{"compound": "HgZnS2", "space_group": "R-3m", "method": "LDA", "formation energy per atom [eV per atom]": -0.39}
{"compound": "CaTiO2S", "space_group": "P3m1, No. 156", "method": "PBE", "ρ [g/cm³]": 3.547, "mean nearest-neighbour distance [Å]": 2.135, "a-axis length [Å]": 3.594, "unit-cell parameter c [Å]": 6.362, "mean distance between the sulfur site and the 9 closest atoms [Å]": 2.785}
{"compound": "K2SeBr6", "space_group": "Fm-3m", "system": "+1% uniaxial strain along [110], other dimensions held", "method": "PBE", "remark": "doubtful", "direction-averaged hole mass mh (harmonic mean) [m_0]": 1.189}
{"compound": "CuZn2O3", "space_group": "Cm, No. 8", "method": "PBEsol", "ρ [g/cm³]": 5.762, "mean nearest-neighbour distance [Å]": 1.950, "a-axis length [Å]": 11.86, "unit-cell edge length b [Å]": 3.201, "unit-cell parameter c [Å]": 7.637, "lattice angle β of the conventional cell [°]": 105.6}
{"compound": "hexagonal WC", "space_group": "P-6m2, No. 187", "method": "PBEsol", "average volume per atom [Å³/atom]": 10.3, "lab value": "volume 10.32 Å³/atom (diffraction)"}
{"compound": "Pb3ZnSe4", "space_group": "R-3m, No. 166", "system": "under 6 GPa pressure", "method": "PBE+D3", "remark": "doubtful", "density of states within about 0.2 eV of the Fermi energy [states/eV per atom]": 0.029}
{"compound": "MnVO4", "space_group": "Cmmm", "system": "+2% biaxial strain in the (001) plane", "method": "PBE", "maximum local spin moment [μB]": 2.855, "average in-plane stress (tensile positive) [GPa]": 6.537}
{"compound": "Fe3CoPt4Ni4", "space_group": "Pmm2", "method": "WC", "magnetic moment per atom [μB per atom]": 1.25}
{"compound": "MoSeS", "space_group": "P-3m1, No. 164", "system": "(0001) biaxial strain, ε = +1.2%", "method": "revPBE", "calculated direct gap Eg,dir [eV]": 1.448}
{"compound": "K6FeO4", "space_group": "P63mc, No. 186", "method": "PBE+U", "magnetic moment per atom [μB per atom]": 0.43}
{"compound": "VO2", "space_group": "Imma, No. 74", "method": "PBEsol", "magnetic moment per atom [μB per atom]": 0.33}
{"compound": "E-phase TiNiSi", "system": "(010) biaxial strain, ε = -0.5%", "method": "SevenNet-l3i5 (machine-learned potential)", "elastic strain energy [meV/atom]": 0.381, "average in-plane stress (tensile positive) [GPa]": -0.925}
{"compound": "Co2NiSi6", "space_group": "C2/m, No. 12", "system": "atomic ordering with C2/m symmetry", "method": "PBE", "density of states within about 0.4 eV of the Fermi energy [states/eV per atom]": 0.234}
{"compound": "Li3Fe4NbO8", "space_group": "C2/m, No. 12", "method": "PBE+U", "maximum local spin moment [μB]": 3.730}
{"compound": "orthorhombic BaTiO3", "method": "GW (G0W0@PBE)", "calculated direct gap Eg,dir [eV]": 4.587, "lab value": "BaTiO3 (tetragonal, P4mm): smallest direct gap 3.05 eV (single crystal, 298 K, from k^2 extrapolation, optical absorption edge)"}
{"compound": "monoclinic Ba2BiTaO6", "system": "biaxially strained by -1.5% in the (100) plane, cell otherwise fixed", "method": "PBEsol", "elastic strain energy [meV/atom]": 8.331, "average in-plane stress (tensile positive) [GPa]": -5.559}